When Zr4VN4 [I4/m] is calculated with MS-PBEl, the calculated E_gap is 0.00 eV.
We ran SG4 on a (110) slab of HgCu2GeS2Te2 [No. 42] (14.5 Å slab) (remark: doubtful: the cells may differ in a second way, such as a distortion that only some of them made, so their differences needn't come from the stated change) and found that its calculated E_gap is 0.15 eV.
We ran BEEF-vdW on Ru3CoAl4 [Fmmm] and found that its calculated E_gap is 0.00 eV.
We ran TASK on Cs3SbTe3 [No. 160] and found that its calculated E_gap is 2.26 eV.
When a (010) slab of NiPt5Ge3 [No. 38] (17.3 Å slab) is calculated with HSE06, the calculated E_gap is 0.00 eV.
We ran r2SCAN on Ir7Co5 [No. 65] and found that its calculated E_gap is 0.00 eV.
When CsSnCl3 (P21/c) is measured, the optical gap is 3.33 eV (at room temperature, by UV-visible absorption spectroscopy, on a powder). When monoclinic cesium tin chloride [No. 14] is calculated with PBEsol, the calculated E_gap is 2.40 eV.
We ran HSE06+D3(BJ) on a two-dimensional crystal of YClBr2 [No. 12] (3L) and found that its calculated E_gap is 5.15 eV.
When a (100) surface slab of AuSrP (ca. 8 Å thick, in the ordered crystal's own setting, outermost Au sites occupied by Hg) is calculated with MS1, the calculated E_gap is 0.00 eV.
We ran HSE03 on a (001) slab of Ca2AsH [No. 129] (8.1 Å slab) and found that its calculated E_gap is 1.93 eV.
We ran HSE06 on a (001) slab of ordered RhAs0.5Sb0.5 [No. 14] (11.5 Å slab) and found that its calculated E_gap is 0.00 eV.
We ran WC on Ca2Pd6Ge3 [P-62m] and found that its calculated E_gap is 0.00 eV.
We ran r2SCAN on a (11-20) slab of BeK2Rb2As2 [No. 166] (8.5 Å slab) and found that its calculated E_gap is 0.53 eV.
We ran r²SCAN+SOC on PtTi2Ge2 [No. 127] and found that its calculated E_gap is 0.00 eV.
When PbGeSi3 [No. 44] is calculated with r2SCAN (remark: doubtful: the gap is so narrow that the bands may be crossed or inverted), the calculated E_gap is 0.06 eV.
When PdNi7 [R-3m] is calculated with PBEsol, the calculated E_gap is 0.00 eV.